First-principles data

dicalcium germanate (#14) | MACE-MPA-0 (machine-learned potential) | volume per atom: 15 Å³ per atom [measured: Ca2GeO4 (Pnma): volume = 14.46 Å³/atom (295 K, diffraction)]
In4AlP2Sb3 (#160) | PBE | volume per atom: 31 Å³ per atom
Cd2Zn5S6Se (#160) | Stillinger-Weber (force field) | volume per atom: 21 Å³ per atom
Ta2Mo3Co3 (#38) | PET-OMat-S (machine-learned potential) | volume per atom: 15 Å³ per atom
Al4As3Sb (#38) | PBEsol | lowest zone-centre optic mode frequency (negative when imaginary): 51.84 1/cm
cobalt(II) chromite (#216) | r2SCAN | volume per atom: 10 Å³ per atom [measured: CoCr2O4 (Fd-3m): volume = 10.34 Å³/atom (diffraction)]
Mn2Ag4GaSi (#166) | PET-OMat-S (machine-learned potential) | elastic constant C11: 138.6 GPa | elastic constant C12: 81.00 GPa | elastic constant C13: 61.11 GPa | elastic constant C33: 157.9 GPa | elastic constant C44: 8.43 GPa
TaMoSe4 (#10), under an applied pressure of 1.5 GPa | r2SCAN+rVV10 | density of states N(E) averaged over approximately EF ± 0.2 eV: 0.512 states/eV per atom